First-principles data

DFT-PBEsol gives LiNbO3-type zinc metatitanate (uniaxial strain ε = +1.6% along [1-100]) an atomic volume of 10.2 A^3/atom.
DFT-HSE06 predicts that GaNi4Y in Cmmm has an electronic density of states near the Fermi level (within about 0.2 eV) of 0.338 states/eV per atom, a G_H of 64.87 GPa, a VRH Young's modulus of 169.5 GPa, a Poisson's ratio from the Hill-averaged bulk and shear moduli of 0.306, a polycrystalline longitudinal elastic wave velocity v_l of 5.439 km s⁻¹ and a v_t (polycrystal) of 2.873 km s⁻¹.
DFT-r2SCAN gives ordered Sn0.3Ge0.1Si0.6 in R3m (+2.25% shear deformation between [0001] and [11-20]) a mean nearest-neighbour (NN) spacing of 2.449 Å, a shortest Ge–neighbor distance in the first coordination shell of 2.382 Å and a longest Ge–X distance (X = first-shell neighbor) of 2.576 Å.
DFT (LDA) gives Ag2LaMg in R-3m an atomic volume of 22.3 A^3/atom.
PET-MAD-S 1.6+D3(BJ) (machine-learned potential) gives Bi2Zn3Ca3SbH3 in R3 an E_form of -0.58 eV/atom.
PET-OMat-S (machine-learned potential) predicts that InAlB2P4 in Pm has an elastic Debye temperature θ_D of 515.0 K.
SevenNet-l3i5 (machine-learned potential) predicts that MgNbIrNi in F-43m has an atomic volume of 15.0 A^3/atom.
rVV10 gives tin tetrafluoride in I-43m (at a pressure of 6 GPa) a lowest zone-center optical phonon frequency (negative if imaginary) of -141.7 cm-1.
DFT-r2SCAN predicts that AuIrTi4 in P4/mmm has an E_form of -0.59 eV/atom.
DFT (LDA) gives Ti2TaWN2 in P4mm an atomic volume of 11.8 A^3/atom.
r2SCAN+D3(BJ)-ATM predicts that Ge2Sn4SiC in Amm2 (uniaxial strain ε = -0.8% along [100]) has an electronic density of states near the Fermi level (within about 0.2 eV) of 0.143 states/eV per atom, an energy difference ΔE with respect to the unstrained lattice of 0.444 meV atom⁻¹ and a uniaxial stress (+ tensile, − compressive) of -0.646 GPa.
SCAN+rVV10 predicts that In2Na2TeSe3 in C2 (in the Ag2In2TeSe3 lattice) has a theoretical minimum direct energy gap of 1.944 eV.
PET-MAD-S 1.6 (machine-learned potential) gives cesium trifluoride in R-3m a bulk modulus K of 19 GPa.
DFT-r2SCAN gives ordered MgS0.8Se0.2 in I4/mmm a harmonic mean of the directional hole effective masses of 0.509 m0.
DFT-HSE06 gives LaCaNaCl6 in P3 an atomic volume of 23.9 A^3/atom.
DFT-r2SCAN predicts that CdSiPAs in I212121 has an E_form of -0.24 eV/atom.
SevenNet-l3i5 (machine-learned potential) gives Pb4As2ClBr in P2/m an E_form of -0.49 eV/atom.
optB88-vdW predicts that silver indium telluride in C2 has a theoretical band-gap energy of 0.00 eV. When AgInTe2 (I-42d) is measured, the band gap is 0.99 eV (300 K, indirect, absorption).
DFT-HSE06 predicts that Bi2TmO4I in P4/mmm has a maximum local spin moment of 1.976 μB.
DFT-PBEsol predicts that Hg2Mg2S3Se in Pmm2 has a lowest zone-center optical phonon frequency (negative if imaginary) of 25.76 cm-1.
PET-OMAD-S (machine-learned potential) gives Ru5Mo3 in P-6m2 (remark: without LO-TO splitting) a top zone-centre optical mode of 240 cm-1.
DFT-r2SCAN predicts that TiVZn4 in P4/mmm has a lattice parameter a of 2.746 Å, a lattice parameter c of 11.18 Å, a mass density of 7.097 g cm⁻³ and a mean nearest-neighbour (NN) spacing of 2.665 Å.
r2SCAN+D3(BJ)-ATM predicts that Cu4O3 in I41/amd has a magnetization M of 0.28 Bohr magnetons per atom.
MS2 gives fluorite-type iron disilicide an atomic volume of 12.9 A^3/atom. In experiments on FeSi2 (P4/mmm), the volume is 12.88 Å³/atom (diffraction).
PET-MAD-S 1.6 (machine-learned potential) predicts that BaNa4As2 in R-3m has a lowest zone-center optical phonon frequency (negative if imaginary) of 64.35 cm-1.
DFT-r2SCAN gives AlReSi in P4/nmm a theoretical band-gap energy of 0.60 eV.
DFT (LDA) gives InAlAg4Sc6 in I4/mmm an electronic density of states near the Fermi level (within about 0.4 eV) of 0.928 states/eV per atom.
DFT-PBEsol predicts that Ni2Lu2Te in P-6m2 has a bulk modulus K of 88 GPa.
DFT-PBEsol predicts that Al3GaN3P in Amm2 (at a pressure of 1.5 GPa) has a lowest zone-center optical phonon frequency (negative if imaginary) of 89.11 cm-1.
DFT-PBEsol predicts that Ti4Ru3Cu in Pmmm (on the lattice of Ti4Co3Cu) has a lowest zone-center optical phonon frequency (negative if imaginary) of 78.03 cm-1.
optB88-vdW gives TaTe4 in P4/mcc (+0.8% uniaxial strain along [001]) an atomic volume of 31.3 A^3/atom. Experiment gives unstrained TaTe4 (P4cc) a volume of 28.89 Å³/atom (diffraction).
DFT-r2SCAN gives CuRbCs4O2Te in P4/mmm a conduction-band effective mass of 0.52 m0.